Calculated properties

Sr2FeTaO6 (P4/mmm), shear strain of +4.5% between the [100] and [001] directions; GGA-PBEsol; total magnetic moment per atom 0.35 μ_B/atom
MoTiS3Te (P3m1); revPBE; total magnetic moment per atom 0.05 μ_B/atom
NaSrCo2F7 (Imma); PBE+U; total magnetic moment per atom 0.00 μ_B/atom
NiCu (P-3m1); GGA-PBEsol; total magnetic moment per atom 0.20 μ_B/atom
Na5CoSO2 (P4/mmm), (001) plane strained biaxially by -1.5%; PBE+U; total magnetic moment per atom 0.22 μ_B/atom
RbMnTe2 (I-4m2), (100) plane strained biaxially by +2%; GGA-PBE; total magnetic moment per atom 1.00 μ_B/atom
CdI2-type VTe2, in the unit cell of PtTe2; GGA-PBEsol; total magnetic moment per atom 0.54 μ_B/atom
FeNi2 (Fmmm); GGA-PBEsol; total magnetic moment per atom 1.29 μ_B/atom [expt.: FeNi2 (alloy, Fm-3m): saturation moment per atom 1.444 μB (2 K, SQUID)]
Ba2RuTaO6 (P4/mmm), (001) plane strained biaxially by +3%; GGA-PBE; total magnetic moment per atom 0.13 μ_B/atom
Gd2Ir12Sb7 (P-6); PBE+U; total magnetic moment per atom 0.67 μ_B/atom
VAl3O6 (R3), under biaxial strain of +2% in the (0001) plane, other dimensions fixed; GGA-PBE; total magnetic moment per atom 0.20 μ_B/atom
FeI2, two-dimensional structure; WC; total magnetic moment per atom 1.33 μ_B/atom